First-principles data

| Formula | Symmetry | Functional | Incompressibility [GPa] | lab value |
|---|---|---|---|---|
| Sn2GeSeTe2 | P-3m1, trigonal | LDA | 57 | - |
| intermetallic Pd2AuBi | Fm-3m, cubic | GGA-PBE | 115 | - |
| scandium aluminate (ScAlO3) | R3m, rhombohedral | MACE-MPA-0 (machine-learned potential) | 193 | ScAlO3 (Pnma): bulk modulus = 218 GPa (isothermal equation of state from diffraction to 5.2 GPa) |
| intermetallic CoPt2Al | R3m, rhombohedral | PET-OMat-S (machine-learned potential) | 186 | - |
| AlScSi2O7 | C2 | MACE-MPA-0 (machine-learned potential) | 167 | - |
| GeZrO4 | P21/c, monoclinic | rigid-ion Morse (force field) | 264 | GeZrO4 (I41/a): bulk modulus = 238 GPa (high-pressure angle-dispersive powder X-ray diffraction) |
| Al | Fm-3m | LDA | 94 | bulk modulus = 70 GPa (approximate) |
| In2PSb | P3m1 | PET-OMAD-S (machine-learned potential) | 50 | - |
| intermetallic Fe3RhCo2 | Pmma, orthorhombic | MACE-MPA-0 (machine-learned potential) | 207 | - |
| Mn6AuAlC2 (manganese gold aluminum carbide) | P4/mmm, tetragonal | GGA-PBEsol | 207 | - |
| Ru4Ge3Si | R3, rhombohedral | GGA-PBEsol | 205 | - |
| BaCaTi2O6 (barium calcium titanium oxide) | P4mm, tetragonal | PW91 | 99 | - |
| 4H-germanium | P63/mmc, hexagonal | r²SCAN+rVV10 | 71 | Ge (phase not stated): bulk modulus = 76.2 GPa (single crystal, 173 K, from single-crystal stiffnesses) |
| MgZnSe2 (magnesium zinc selenide) | P3m1, trigonal | LDA | 60 | - |
| zinc silicon nitride (ZnSiN2) | P3m1, trigonal | GGA-PBE | 166 | - |
| face-centered cubic gold | - | EAM (force field) | 167 | bulk modulus = 171 GPa (fcc, 298 K, from elastic constants) |
| ZrPtSi2 | Pmma | PET-OMat-S (machine-learned potential) | 130 | - |
| AuCu3-type YTl3 | Pm-3m | r²SCAN | 56 | - |
| Sb2Te3 | R-3m | LDA | 52 | bulk modulus = 36.1 GPa (alpha, rhombohedral, powder, equation of state from earlier experiments) |
| Fe5NiO8 (iron nickel oxide) | F-43m, cubic | SevenNet-l3i5 (machine-learned potential) | 94 | - |
| wurtzite cadmium selenide | P63mc, hexagonal | PBE+D3(BJ) | 50 | bulk modulus = 53.7 GPa (wurtzite) |
| LaBi3 | Pm-3m | PBE+D3 | 54 | - |
| L12 Pt3Pb | Pm-3m | GGA-PBEsol | 207 | - |
| PtCoNi2Si2 (platinum cobalt nickel silicide) | P3m1, trigonal | PET-OMat-S (machine-learned potential) | 211 | - |